Calculated properties

PET-MAD-S 1.6 (machine-learned potential) predicts that PdKCsCl₄ (space group Pmmm) (biaxial ε∥ = -1.5%, (001) plane) has an atomic volume of 32.4 Å^3/atom.

HSEsol+SOC predicts that InYLaGe (space group Amm2) has an atomic volume of 27.0 Å^3/atom.

MACE-MPA-0 (machine-learned potential) gives FeSi-type AlPd an atomic volume of 14.6 Å^3/atom.

LDA predicts that Sn2SiC3 (space group Imm2) has an atomic volume of 13.5 Å^3/atom.

LDA predicts that V4Mo (space group R-3m) (at 12 GPa) has an atomic volume of 12.4 Å^3/atom.

HSE predicts that AlCo₂Ta (space group Fm-3m) (-2.25% strain applied along the [110] axis) has an atomic volume of 12.9 Å^3/atom.

HSE predicts that La₂Mg (space group Cmcm) (biaxial ε∥ = +1%, (001) plane) has an atomic volume of 34.9 Å^3/atom.

SevenNet-0 (machine-learned potential) gives Be₄SO₃ (space group Amm2) (biaxial ε∥ = -1%, (001) plane) an atomic volume of 8.7 Å^3/atom.

PET-OMAD-S (machine-learned potential) predicts that AlRh (space group P4/mmm) has an atomic volume of 13.1 Å^3/atom.

PET-OMAD-S (machine-learned potential) gives WV (space group Cmmm) an atomic volume of 14.4 Å^3/atom.

HSE predicts that SrCdCu4O6 (space group Pmm2) has an atomic volume of 12.7 Å^3/atom.

HSE gives SnGePb4 (space group P3m1) an atomic volume of 37.2 Å^3/atom.

PBEsol+D3(BJ) gives orthorhombic SiS₂ (remark: doubtful: it relaxed to a cell whose proportions differ from the given one's by over 8%) an atomic volume of 22.0 Å^3/atom. Experiment gives it a volume of 24.96 Å³/atom (diffraction).

EAM (force field) predicts that TiPd2 (space group I4/mmm) (+1% uniaxial strain along [100]) has an atomic volume of 16.3 Å^3/atom.

LDA predicts that rock-salt BaTe (space group Fm-3m) (-1.5% biaxial strain in the (001) plane) has an atomic volume of 39.2 Å^3/atom. Experimentally, unstrained BaTe (Fm-3m) has a volume of 42.62 Å³/atom (diffraction).

HSE12s predicts that Ag₂La₂O₅ (space group C2/m) (external pressure of 8 GPa) has an atomic volume of 14.1 Å^3/atom.

r²SCAN predicts that AgTi₃ (space group Pm-3n) has an atomic volume of 16.7 Å^3/atom. In the lab, AgTi3 (P4/mmm) shows a volume of 17.31 Å³/atom (diffraction).

PET-OMat-S (machine-learned potential) gives Al₃ZnHf₃Si₂ (space group P-62m) an atomic volume of 16.7 Å^3/atom.

GGA-PBEsol gives SrSnO3 (space group Cmcm) an atomic volume of 13.2 Å^3/atom. In the lab, SrSnO3 (Pnma) shows a volume of 13.07 Å³/atom (diffraction).

r2SCAN+D3(BJ) predicts that F (space group Fmmm) (at 1 GPa) (remark: doubtful: two programs disagree under rVV10) has an atomic volume of 13.1 Å^3/atom.

r2SCAN+rVV10 predicts that MnPtCaSi₂ (space group I-4m2) has an atomic volume of 17.1 Å^3/atom.

SOGGA gives Cu₈Ni (space group I4/mmm) an atomic volume of 11.1 Å^3/atom.

PET-MAD-S 1.6 (machine-learned potential) predicts that Hg6SSeTe4 (space group P3m1) has an atomic volume of 33.0 Å^3/atom.

HISS gives ErRbTe₂ (space group R-3m) an atomic volume of 37.0 Å^3/atom.